{"compound": "CsTaN2", "space_group": "I-42d", "method": "HSE06", "computed band gap [eV]": 3.20, "observed": "CsTaN2 (Fd-3m): band gap 2.2 eV (powder, diffuse reflectance)"}
{"compound": "ZrOTe", "space_group": "P4/nmm", "method": "r2SCAN", "formation energy from the elements [eV/atom]": -2.37}
{"compound": "CaPb2O3", "space_group": "Pnma", "method": "HSE06+D3", "computed band gap [eV]": 2.54}
{"compound": "RbAu3Cd5", "space_group": "Cmcm", "method": "r2SCAN", "K0 [GPa]": 48}
{"compound": "Rb2LiAlF6", "space_group": "Fm-3m", "method": "DD-RSH-CAM with spin-orbit coupling", "computed band gap [eV]": 14.24}
{"compound": "Ni3Mo2O8(TeO3)", "space_group": "C2/m", "method": "HSE06, on the structure from r2SCAN", "optical permittivity ε_opt": 4.45}
{"compound": "Mg6Cu16Si7", "space_group": "Fm-3m", "method": "PBEsol", "formation energy from the elements [eV/atom]": -0.22}
{"compound": "Zn2Al2S5", "space_group": "P21", "method": "DD-r2SCANH with spin-orbit coupling", "computed band gap [eV]": 5.06}
{"compound": "K2NaAs", "space_group": "P63/mmc", "method": "a model fitted to full electron-phonon transport (PBEsol, on bands fitted to HSE06's)", "maximum n-type power factor (direction-averaged, from a model fitted to full matrix elements) [μW/(cm K²)]": 8.7}
{"compound": "Ca3GaN3", "space_group": "C2/m", "method": "r2SCAN", "K0 [GPa]": 97}
{"compound": "Sc4GaS3", "space_group": "Cmmm", "method": "r2SCAN", "mean atomic volume [Å³/atom]": 18.6}
{"compound": "C15 HfCo2", "method": "r2SCAN", "mean atomic volume [Å³/atom]": 13.6, "observed": "volume 13.68 Å³/atom (diffraction)"}
{"compound": "LaMg4Cu", "space_group": "P-62m", "method": "r2SCAN, with independent particles", "imaginary part of the film's refractive index at 193 nm": 1.68, "Re(ñ) of the film at 193 nm": 0.44}
{"compound": "TmYO3", "space_group": "C2", "method": "r2SCAN", "mean atomic volume [Å³/atom]": 14.4}
{"compound": "Ga2GeTe", "space_group": "I-42d", "method": "derived from AMSET without the carriers' screening of phonons (r2SCAN's bands fitted to HSE06's, with spin-orbit coupling), and from the phonons' Boltzmann equation (r2SCAN+rVV10)", "figure of merit zT at 600 K and optimal hole doping, with κl scaled from its 300 K value": 0.301}
{"compound": "bismuth(III) sulfate", "space_group": "C2/c", "method": "r2SCAN", "K0 [GPa]": 40}
{"compound": "Ba3ZnO4", "space_group": "R-3c", "method": "r2SCAN", "theoretical density [g/cm^3]": 6.03, "decomposition energy ΔEd (compound minus competing phases) [meV atom⁻¹]": 27, "E_coh per atom [eV/atom]": 4.87}
{"compound": "GdFeO3-type bismuth manganite", "system": "(001) surface plane", "method": "r2SCAN+rVV10", "γ_surf [J/m^2]": 1.02}
{"compound": "wurtzite-stannite Cu2MgSiSe4", "method": "r2SCAN+rVV10", "max. principal κL (300 K, BTE, r2SCAN) [W m-1 K-1]": 3.75}
{"compound": "MgNiMn3O8", "space_group": "R-3m", "method": "Boltzmann equation in the hybrid HSE06", "remark": "without scattering by spins", "maximum-to-minimum directional phonon thermal conductivity ratio at 300 K from HSE06": 2.31, "smallest eigenvalue of the HSE06 κl tensor at 300 K [W m-1 K-1]": 9.01, "direction-averaged lattice thermal conductivity κ_lat at 300 K from the HSE06 phonon BTE [W m-1 K-1]": 16.86}
{"compound": "Ti2InN MAX phase", "method": "r2SCAN", "formation energy from the elements [eV/atom]": -1.22}
{"compound": "Ruddlesden–Popper Ba3Zr2O7", "method": "r2SCANh", "net magnetization [μ_B/atom]": 0.00}
{"compound": "Ti2WB2", "space_group": "P4/mbm", "method": "r2SCAN", "intraband plasma energy at the r2SCAN level [eV]": 5.20, "electrical resistivity of a square nanowire 8 nm wide at 300 K (r2SCAN) [micro-ohm cm]": 14.4, "phonon contribution to the resistivity at 77 K (Ziman formula, r2SCAN meta-GGA) [micro-ohm cm]": 0.85, "r2SCAN Drude scattering time τ at 300 K [fs]": 14.8, "r2SCAN relative temperature coefficient of the electron-phonon resistivity, d(ln ρ)/dT, at 300 K [% per K]": 0.443, "ρ_max/ρ_min over crystal directions": 2.24}
{"compound": "Ag2HgSiTe4", "space_group": "I-4", "method": "HSE06", "computed band gap [eV]": 1.17}